PrNi2Si3 (space group P6/mmm) / PET-OMat-S (machine-learned potential) / elastic modulus C$_{44}$: 60.10 GPa
niobium hemicarbide (Nb$_{2}$C) (space group P$\bar{3}$m1), under biaxial strain of +1% in the (0001) plane / DFT (PBE) / density of states within about 0.2 eV of the Fermi energy: 0.514 states/eV per atom / strain energy: 4.158 meV atom⁻¹ / avg. in-plane stress (+ = tension): 4.471 GPa
MgSiTe₃ (space group Cm), at 1.5 GPa / DFT-LDA (remark: doubtful) / density of states within about 0.2 eV of the Fermi energy: 0.211 states/eV per atom
In$_{3}$GaTe$_{2}$Se$_{2}$ (space group F222), under biaxial strain of -0.75% in the (010) plane / DFT (PBE) / mean atomic volume: 30.1 Å³ per atom
CaTaNb$_{2}$O$_{6}$ (space group Amm2), under biaxial strain of -4.5% in the (100) plane / DFT (PBEsol) / density of states within about 0.2 eV of the Fermi energy: 0.449 states/eV per atom / strain energy: 57.66 meV atom⁻¹ / avg. in-plane stress (+ = tension): -16.44 GPa
Mn$_{2}$AlO$_{4}$ (space group Imma) / SCAN (remark: doubtful: it includes the strain energy of another functional's geometry) / E$_{f}$: -2.46 eV per atom
aluminium nitride (AlN) / DFT (PBE) (remark: doubtful: it includes the strain energy of another functional's geometry) / energy relative to the P$\bar{6}$m2 phase: -456.3 meV atom⁻¹
HfTaGe$_{2}$ (space group P4/mmm) / DFT-LDA / density of states within about 0.2 eV of the Fermi energy: 0.486 states/eV per atom / average Fermi velocity: 5.109 10⁵ m/s / VRH shear modulus G: 66.80 GPa / polycrystalline Young's modulus (Hill): 175.1 GPa / elastic modulus C$_{11}$: 241.1 GPa / elastic modulus C$_{12}$: 180.1 GPa
NaLiSe (space group F$\bar{4}$3m), under biaxial strain of -2.25% in the (001) plane / DFT (PBE) / lowest zone-centre optic mode frequency (negative when imaginary): 196.5 cm^-1 / orientationally averaged electronic relative permittivity ε$_{r}$,∞: 4.073
Cu (space group Fm-3m) / DFT (PBEsol) / lattice constant a: 3.578 angstrom / crystallographic density D$_{x}$: 9.217 g/cm3 / average nearest-neighbour interatomic distance: 2.530 angstrom / minimum pair distance r$_{min}$ around Cu sites: 2.530 angstrom; vs measured: a = 3.61 Å (cubic), density = 8.92 g/cm³ (cubic, 293 K)
Ru (space group Fm-3m) / DFT-LDA / bulk modulus K: 367 GPa; vs measured: Ru (P63/mmc): bulk modulus = 327.1 GPa
ZrHfInC (space group P$\bar{6}$m2) / LAK / density of states within about 0.2 eV of the Fermi energy: 0.244 states/eV per atom
Y$_{2}$AlGaO$_{6}$ (space group R3) / SCAN / theoretical E$_{g}$: 3.97 eV
MoVS4, sheet, +2% uniaxial strain in its plane, at right angles to a shortest lattice vector, other dimensions held / WC / density of states within about 0.2 eV of the Fermi energy: 0.512 states/eV per atom
BaCd2P2 (space group P-3m1), +0.5% biaxial strain in the (11-20) plane / DFT (r2SCAN) (remark: doubtful) / average electron effective mass: 0.15 m₀
Ru$_{2}$GeSi (space group P2$_{1}$) / MACE-MPA-0 (machine-learned potential) / VRH shear modulus G: 98.67 GPa / polycrystalline Young's modulus (Hill): 247.0 GPa / isotropic Poisson ratio (VRH): 0.252 / polycrystalline P-wave velocity: 5.742 km s⁻¹ / polycrystalline shear wave velocity: 3.308 km s⁻¹ / Θ$_{D}$ (elastic): 454.4 K
CdHgCl2Br2 (space group P21/m), +1.6% uniaxial strain along [010] / PBE+D3(BJ) / mean atomic volume: 27.9 Å³ per atom
bismuth orthoniobate (BiNbO$_{4}$) (space group Cmmm) / DFT (r2SCAN) / mean atomic volume: 14.1 Å³ per atom; vs measured: BiNbO4 (P-1): volume = 13.55 Å³/atom (diffraction)
Pb$_{5}$STe$_{4}$ (space group I4/mmm) / SCAN / hole effective mass m$_{h}$* harmonically averaged over directions: 0.127 m₀
barium monogermanide (BaGe) (space group Cmcm), uniaxial ε_[001] = +2%, ε$_{⊥}$ = 0 / DFT (PBEsol) / average nearest-neighbour interatomic distance: 3.040 angstrom / smallest first-neighbour distance of germanium: 2.653 angstrom / longest Ge bond length in the first coordination shell: 2.653 angstrom
Ta$_{3}$AlC$_{2}$ (space group P6$_{3}$/mmc), uniaxial ε_[1$\bar{1}$00] = +2%, ε$_{⊥}$ = 0 / DFT (PBE) / average nearest-neighbour interatomic distance: 2.318 angstrom / smallest first-neighbour distance of carbon: 2.199 angstrom / longest C bond length in the first coordination shell: 2.246 angstrom
VS (space group P-6m2) / MS2 / theoretical E$_{g}$: 0.00 eV
Ag$_{3}$Cd (space group P6$_{3}$/mmc), uniaxial strain ∥ [0001]: -0.75% / DFT (PBE) / mean atomic volume: 18.2 Å³ per atom
Cd$_{2}$SSe (space group P4/mmm), initial symmetry Pmm2 / revPBE (remark: doubtful: it includes the strain energy of another functional's geometry) / energy relative to the P4/mmm phase: -0.18 meV atom⁻¹